DFT results

Formula & Space group & Theory & Remark & Result & experiment \\
\hline
Bi4GeTe7 & P-3m1 & HSE & - & theoretical direct band gap 0.96 eV; theoretical E_g^SOC 0.00 eV & band gap = 0.21 eV (electrical resistivity), band gap = 0.17 eV (layered, alternating Bi2Te3 quintuple and GeBi2Te4 septuple layers, PbBi4Te7 type, single crystal, 23 K, ARPES) \\
hexagonal GdInO₃ & - & HSE & - & theoretical direct band gap 3.70 eV; theoretical E_g^SOC 3.45 eV & - \\
Zn₃TeSe₂ & Cc & HSE06+D3 & - & theoretical direct band gap 2.34 eV; theoretical E_g^SOC 2.15 eV; theoretical density 5.59 g/cc; energy relative to competing phases 13 meV atom⁻¹ & - \\
BaTe₃ & P4̄2₁m & HSE & - & theoretical direct band gap 1.59 eV; theoretical E_g^SOC 1.40 eV; theoretical density 6.06 g/cc; energy relative to competing phases 10 meV atom⁻¹ & - \\
BaSm₂O₄ & Pnma & HSE & 4f levels left out & theoretical direct band gap 4.63 eV; theoretical E_g^SOC 4.61 eV & - \\
Ba₄SnS₅ & R3̄m & HSE & - & theoretical direct band gap 2.47 eV & - \\
Ga2Ge2O7 & P21/c & HSE & - & theoretical direct band gap 4.48 eV; theoretical E_g^SOC 4.48 eV & - \\
Ra₅Nb₄O₁₅ & P3̄m1 & HSE & - & theoretical direct band gap 4.17 eV & - \\
MgV2O6 & P-1 & HSE & - & theoretical direct band gap 4.03 eV & - \\
Mg₂(BO₃)F & Pnma & HSE & - & theoretical direct band gap 6.57 eV & - \\
Ca₅P₈ & C2/m & HSE & - & theoretical direct band gap 1.92 eV; theoretical density 2.54 g/cc; energy relative to competing phases -37 meV atom⁻¹ & - \\
RbVO₃ & Pbcm & HSE & - & theoretical direct band gap 4.72 eV & band gap = 3.1 eV (powder, 295 K, diffuse reflectance) \\
RhGeTe & Pbca & HSE & - & theoretical direct band gap 0.81 eV; theoretical E_g^SOC 0.65 eV & - \\
ReAs₄ & P1̄ & HSE & - & theoretical direct band gap 0.58 eV; theoretical E_g^SOC 0.18 eV & - \\
Ba₂CeO₄ & Pbam & HSE & - & theoretical direct band gap 4.27 eV; theoretical E_g^SOC 4.01 eV & - \\
Ca₃Mn₂O₇ & Cmc2₁ & HSE & - & theoretical direct band gap 2.72 eV; theoretical density 4.31 g/cc; energy relative to competing phases 11 meV atom⁻¹ & band gap = 1.29 eV (polycrystal, 295 K, diffuse reflectance) \\